Simulation summary

Formula  Space group  System  Method  Remark  Result  measured
Cs3TaSe2Po2  Fmm2, no. 42  -  hybrid DFT (HSE06)  -  calculated band gap 2.36 eV  -
TiPd4  I4/m, no. 87  -  DFT (r2SCAN)  -  volume 14.9 Å³ per atom  -
α-V2O5  Pmmn  -  optB88-vdW  -  calculated band gap 1.60 eV  optical gap 2.38 eV (orthorhombic layered (Pmmn), optical reflectance)
Ru2PtAl3  Cmmm, no. 65  -  DFT-PBEsol  -  bulk modulus 218 GPa  -
TiMoNi  I4mm, no. 107  -  DFT-PBEsol  -  elastic Debye temperature 316.6 K  -
PdBi2  Pa-3, no. 205  -  DFT (r2SCAN)  -  density of states within about 0.4 eV of the Fermi level 0.448 states/eV per atom  -
Ga4BAs5  I-4m2, no. 119  +2% [100] uniaxial strain, lateral dimensions fixed  r²SCAN+D4  -  energy relative to the unstrained cell 4.030 meV/atom; uniaxial stress, positive in tension 3.075 GPa  -
Cd3Zn3S5Se  P3m1, no. 156  -  PET-OMAD-S (machine-learned potential)  -  lowest optical phonon at the zone centre (negative if imaginary) 28.47 cm⁻¹; mean lattice thermal conductivity at 300 K 7.472 W/(m K); lattice thermal conductivity across the c axis at 300 K 7.921 W/(m K); lattice thermal conductivity along the c axis at 300 K 6.574 W/(m K); mean lattice thermal conductivity at 300 K with a single isotope of each element 7.769 W/(m K)  -
PbTe  P6_3/mmc, no. 194  uniaxially strained by -0.8% along [11-20]  SevenNet-l3i5 (machine-learned potential)  -  energy relative to the unstrained cell 0.245 meV/atom; uniaxial stress, positive in tension -0.277 GPa  -
CrB-type YGe  Cmcm  -  DFT-PBEsol  -  volume 22.0 Å³ per atom  -
Ba3Ga2WO9  P-3m1, no. 164  fixed Ba3In2WO9 cell  hybrid DFT (HSE06)  -  calculated smallest direct gap 3.857 eV  -
Hf2TaSe3Te3  P3m1, no. 156  -  HSE06+D3(BJ)  -  volume 24.4 Å³ per atom  -
NbW2S4  C2/m, no. 12  -  r²SCAN+D3(BJ)  -  volume 16.4 Å³ per atom  -
Zr4O  Pm-3m, no. 221  -  MACE-MPA-0 (machine-learned potential)  -  volume 19.0 Å³ per atom  -
LuNbO4  P2/c, no. 13  -  r²SCAN+D3(BJ)-ATM  -  calculated smallest direct gap 4.071 eV  -
BaSrSn  F-43m  -  RPA@r²SCAN  -  formation energy -0.68 eV per atom  -
GaB2NP2  P3m1  -  DFT-PBEsol  -  lowest optical phonon at the zone centre (negative if imaginary) 141.5 cm⁻¹  -
AlIrF6  R-3, no. 148  -  vdW-DF-C09  -  transverse speed of sound in a polycrystal 2.702 km/s; elastic Debye temperature 403.5 K  -
CsK2F3  P-3m1, no. 164  -  DFT-PBEsol  doubtful  hole mass (harmonic mean over directions) 4.240 m_e  -
ordered Zr2.5Ti0.5ZnIn2  I4/mmm, no. 139  -  DFT (r2SCAN)  -  volume 20.2 Å³ per atom  -
stannite Cu2ZnGeS4  -  -  DFT (LDA)  -  volume 17.7 Å³ per atom  -
ordered Zr0.5Ti0.5Te2  C2/m, no. 12  +2.4% [100] uniaxial strain, lateral dimensions fixed  r²SCAN+D3(BJ)  -  lowest optical phonon at the zone centre (negative if imaginary) 50.93 cm⁻¹  -
InAuAs2  P2/m, no. 10  -  hybrid DFT (HSE06)  -  calculated band gap 0.00 eV  -
ScBi3Se4Cl4  Cm, no. 8  -  rVV10  -  bulk modulus 26 GPa  -